Within rev-vdW-DF2, palladium(IV) oxide (space group P6_3mc) (+1% biaxial strain in the (0001) plane) is found to have a min. optical phonon freq. at Γ (imag. as negative) of 35.87 cm^-1, an isotropic average of the lattice thermal conductivity tensor at 300 K of 166.4 W/(m K), a lattice thermal conductivity perpendicular to the c axis at 300 K of 247.8 W/(m K), a phonon thermal conductivity along the c-axis at 300 K of 3.533 W/(m K) and an isotopically pure lattice thermal conductivity κ_pure at 300 K, averaged over x, y and z of 199.0 W/(m K).
4H-ZnS (space group P63mc) (-2% uniaxial strain along [11-20]) was studied in DFT-PBEsol, where its min. optical phonon freq. at Γ (imag. as negative) equals 54.31 cm^-1, its one-third of the trace of the high-frequency dielectric tensor equals 6.070 and its directionally averaged long-wavelength refractive index equals 2.464. As measured, unstrained ZnS (phase not stated) has an electronic permittivity of 5.13 and a refractive index of 2.35 (visible to near-IR).
Rb2CuBi (space group Cmcm) was studied in DFT-PBEsol, where its min. optical phonon freq. at Γ (imag. as negative) equals 11.77 cm^-1.
Within DFT (LDA), AgCuIn2Se4 (space group I-4) is found to have a min. optical phonon freq. at Γ (imag. as negative) of 41.49 cm^-1.
ScZrTaO6 (space group P4_2nm) (+1.2% biaxial strain in the (001) plane) was studied in DFT (r2SCAN), where its min. optical phonon freq. at Γ (imag. as negative) equals 61.05 cm^-1.
HfZrCo2As2 (space group P-4m2) (on the lattice of HfZrIr2As2) was studied in DFT (r2SCAN), where its min. optical phonon freq. at Γ (imag. as negative) equals 99.68 cm^-1.
Within DFT-PBEsol, Ti2RuSi2 (space group Immm) (+0.8% biaxial strain in the (001) plane) is found to have a min. optical phonon freq. at Γ (imag. as negative) of 147.0 cm^-1.
Within DFT-PBEsol, Li2AlH5 (space group P4/mmm) is found to have a min. optical phonon freq. at Γ (imag. as negative) of -654.3 cm^-1, a one-third of the trace of the high-frequency dielectric tensor of 3.715 and a directionally averaged long-wavelength refractive index of 1.927.
Within DFT-PBEsol, Ag2CdGeSe2Te2 (space group Fmm2) is found to have a min. optical phonon freq. at Γ (imag. as negative) of 21.87 cm^-1, an isotropic average of the lattice thermal conductivity tensor at 300 K of 0.813 W/(m K) and an isotopically pure lattice thermal conductivity κ_pure at 300 K, averaged over x, y and z of 0.816 W/(m K).
Within DFT-PBEsol, AuGaSe2 (space group P-4m2) is found to have a min. optical phonon freq. at Γ (imag. as negative) of -28.41 cm^-1.
Within optB88-vdW, Ag2Zn (space group I4/mmm) (+2.4% biaxial strain in the (100) plane) (remark: doubtful: the differences between the cells may be largely numerical noise or rounding) is found to have a min. optical phonon freq. at Γ (imag. as negative) of 69.13 cm^-1.
CrAu2 (space group P6_3/mmc) was studied in SevenNet-l3i5 (machine-learned potential) (remark: not the ground state; doubtful: it relaxed to a cell whose proportions differ from the given one's by over 8%), where its min. optical phonon freq. at Γ (imag. as negative) equals 24.23 cm^-1.
Within DFT-PBEsol, ZrTa2CN2 (space group I4mm) is found to have a min. optical phonon freq. at Γ (imag. as negative) of 81.68 cm^-1.
Within DFT (r2SCAN), TiAl3-type Pd3In (space group I4/mmm) (at 5 GPa) is found to have a min. optical phonon freq. at Γ (imag. as negative) of 142.0 cm^-1.
TiO2-II (space group Pbcn) (+1.2% uniaxial strain along [010]) was studied in DFT-PBEsol, where its min. optical phonon freq. at Γ (imag. as negative) equals 144.6 cm^-1, its one-third of the trace of the high-frequency dielectric tensor equals 7.400 and its directionally averaged long-wavelength refractive index equals 2.720. In experiments on unstrained TiO2 (P42/mnm), the electronic permittivity is 6.34 (average over crystal directions). In experiments on unstrained TiO2 (anatase, I41/amd), the refractive index is 2.5612 (at 589.3 nm).
Co3MoN4 (space group Pmn2_1) was studied in DFT (r2SCAN), where its min. optical phonon freq. at Γ (imag. as negative) equals 51.80 cm^-1.